DFT results

Within r²SCAN, Ga3BN4 (space group Pmn21) is found to have a magnetic moment of 0.00 μB/atom. The (120) surface of TaMo4 (space group I4/m) was studied in r²SCAN, where its surface energy equals 3.25 J/m2. Zr4CN (space group Imma) was studied in r²SCAN, where its bulk modulus equals 139 GPa. SrAg2GeS4 (space group I222) was studied in strained cells' levels (r²SCAN, without spin-orbit coupling), where its holes' deformation potential equals 3.1 eV. Within r²SCAN, a (101) slab of potassium tantalum sulfide KTaS5 (space group P21/c) is found to have a surface energy of 0.17 J/m2. the chromium nickel arsenide CrNiAs (space group P-62m) was studied in r²SCAN, where its calculated band gap equals 0.00 eV. Within r²SCAN, the (11-20) surface of SmCdGa (space group P-62m) is found to have a surface energy of 1.22 J/m2. Within rev-vdW-DF2, Y2C electride (space group R-3m) is found to have a density of 4.67 g/cm³. Within r²SCAN+U, at 300 K with vibrations, nickel(II) arsenate (space group Cmce) is found to have a volume at 300 K with vibrations by r2SCAN+U of 10.63 Å³ per atom. As measured, it has a volume of 10.51 Å³/atom (diffraction). In3GeO6 (space group Cmc21) was studied in r²SCAN, where its formation energy equals -1.67 eV/atom. Within r²SCAN, Mn3Fe3Ga2 intermetallic (space group P-4m2) is found to have a largest atomic moment of 3.55 μB, a magnetisation of 0.82 T, a size of the spin polarisation at Fermi level of 32 % and a lead of parallel spins over the best other order of -39 meV per magnetic atom. Within G0W0@r²SCAN, Pd2Ag2Al intermetallic (space group I4/mmm) is found to have a lifetime of electrons at 2 eV by G0W0 of 12.0 fs, an inelastic mean free path of electrons at 2 eV by G0W0 of 14.6 nm, an inelastic mean free path of electrons at 5 eV by G0W0 of 3.34 nm, a lifetime of holes at 2 eV by G0W0 of 16.0 fs and an inelastic mean free path of holes at 2 eV by G0W0 of 5.5 nm. Ag3In2 intermetallic (space group P-3m1) was studied in r²SCAN, where its density equals 8.71 g/cm³, its energy above competing phases equals 24 meV/atom, its cohesive energy equals 2.72 eV/atom and its states at Fermi level equals 0.25 per eV per atom. the rubidium zirconium telluride Rb2ZrTe3 (space group P21/c) was studied in r²SCAN+rVV10, where its density equals 4.70 g/cm³, its energy above competing phases equals -30 meV/atom and its cohesive energy equals 3.75 eV/atom. the calcium nickel ruthenium boride CaNiRuB2 (space group I-4m2) was studied in r²SCAN, where its mean ε2 of the transitions between bands from 800 to 2500 nm equals 29.8, its mean absorption of a small sphere in water from 700 to 1350 nm equals 6.3 μm² per μm³ and its mean absorption of a small sphere in water from 400 to 700 nm equals 17.5 μm² per μm³. Within r²SCAN+U, LiBaCu4V3O13 (space group P21/m) is found to have a largest atomic moment of 0.70 μB, a magnetisation of 0.00 T and a lead of parallel spins over the best other order of -9 meV per magnetic atom.